First-principles data

Al5Ni (P2/m) by DFT-PBEsol => atomic volume 15 Å3/atom
SeTe5Zn6 (P1) by Stillinger-Weber (force field) => atomic volume 27 Å3/atom
ordered PbTe0.75S0.25 (Pm-3m) by DFT-PBE => atomic volume 34 Å3/atom
VNbO5 (Pmc21) by vdW-DF2 (remark: doubtful: it relaxed to a cell whose proportions differ from the given one's by over 8%) => atomic volume 16 Å3/atom
AlSc3 (P6_3/mmc) by SevenNet-0 (machine-learned potential) => atomic volume 22 Å3/atom
GeHf3Rh3Si2 (P-6) by DFT (r2SCAN) => atomic volume 16 Å3/atom
H6K2O6Sn (R-3) by MACE-MPA-0 (machine-learned potential) => atomic volume 11 Å3/atom; vs lab value: volume 10.55 Å³/atom (diffraction)
Cd3SeTe2 (P31m) by PBE+D3(BJ) => atomic volume 33 Å3/atom
BrCl4ILi6 (Cmmm) by r2SCAN+D3(BJ) => atomic volume 19 Å3/atom
Cs2NiO2 (I4/mmm) by MACE-MPA-0 (machine-learned potential) => atomic volume 27 Å3/atom
In3PSb2 (I-4m2) by PET-OMAD-S (machine-learned potential) => atomic volume 31 Å3/atom
H2Li2Pt (I4/mmm) by DFT-PBE => atomic volume 10 Å3/atom